Calculated properties

r²SCAN+D3(BJ) predicts that Zr2TiS2Se4 (P3m1, no. 156) (+1% biaxial strain parallel to (0001)) has an atomic volume of 24 A^3/atom.

GGA-PBEsol predicts that wurtzite InSb (P6_3mc, no. 186) has an atomic volume of 35 A^3/atom. In experiments on InSb (F-43m), the volume is 34.12 Å³/atom (diffraction).

r²SCAN+D3(BJ) gives C6Al2Cl10N2S4 (P-1, no. 2) (ε_[001] = +1%, uniaxial) an atomic volume of 22 A^3/atom. Experimentally, unstrained C6Al2Cl10N2S4 (P-1) has a volume of 22.63 Å³/atom (293 K, diffraction).

PET-OMAD-S+D3(BJ) (machine-learned potential) gives C34H44 (P-1, no. 2) (remark: doubtful: the cell isn't fully relaxed) an atomic volume of 8 A^3/atom. In the lab, it shows a volume of 8.63 Å³/atom (223 K, diffraction).

PET-OMat-S (machine-learned potential) predicts that CoSnO3 (R-3, no. 148) (ε_[0001] = -2%, uniaxial) has an atomic volume of 12 A^3/atom.

HISS predicts that Mg2CdY3Cu3 (Amm2, no. 38) (-1.5% biaxial strain parallel to (001)) has an atomic volume of 21 A^3/atom.

r²SCAN gives LiYbO2 (I4_1/amd, no. 141) an atomic volume of 12 A^3/atom.

r²SCAN+rVV10 gives ordered Sn0.375Ge0.625Se (P1, no. 1) an atomic volume of 25 A^3/atom.